At the r2SCAN level, LiMn2F6 (P42nm) shows a formation energy from the elements of -2.94 eV atom⁻¹.
At the HSE06 level, orthorhombic Li2PtO2 (Immm, #71) shows a formation energy from the elements of -1.42 eV atom⁻¹.
According to r2SCAN+U+rVV10, monoclinic K2CrF4 (P2_1/c, #14) has a formation energy from the elements of -2.90 eV atom⁻¹.
Measurements on Ti2N (P42/mnm) find a formation enthalpy of -397.4 kJ/mol (handbook value quoted as experimental). At the r2SCAN level, hexagonal dititanium nitride (P6_3mc, #186) shows a formation energy from the elements of -1.39 eV atom⁻¹.
At the r2SCAN+rVV10 level, rhombohedral La2TeBr2 (R-3m, #166) shows a formation energy from the elements of -1.91 eV atom⁻¹.
At the r2SCAN+rVV10 level, Cs4FeSe2I2 (Immm) shows a formation energy from the elements of -1.36 eV atom⁻¹.
According to r2SCAN+rVV10, orthorhombic BaCu2GeS4 (I222, #23) has a formation energy from the elements of -0.93 eV atom⁻¹.
According to r2SCAN, PbCuSeF (P4/nmm) has a formation energy from the elements of -1.17 eV atom⁻¹.
At the r2SCAN+U level, monoclinic Ni3Ti2O8 (C2/m, #12) shows a formation energy from the elements of -1.95 eV atom⁻¹.
At the r2SCAN level, CdCr8Ge3S16 (P-4m2) shows a formation energy from the elements of -0.81 eV atom⁻¹.
At the r2SCAN level, hexagonal lithium borocarbide (P6_3/mmc, #194) shows a formation energy from the elements of -0.45 eV atom⁻¹.
At the r2SCAN level, rhombohedral Sr2BC2N(CN2) (R3m, #160) shows a formation energy from the elements of -0.58 eV atom⁻¹.
At the r2SCAN+rVV10 level, Th4Si3Cl2 (P-3m1) shows a formation energy from the elements of -1.22 eV atom⁻¹.
According to r2SCAN, tetragonal CaPt2Ge2 (I4/mmm, #139) has a formation energy from the elements of -0.78 eV atom⁻¹.
According to r2SCAN, trigonal Hf2N2S (P-3m1, #164) has a formation energy from the elements of -1.98 eV atom⁻¹.
At the r2SCAN level, monoclinic ZrTiSe2 (P2_1/m, #11) shows a formation energy from the elements of -1.36 eV atom⁻¹.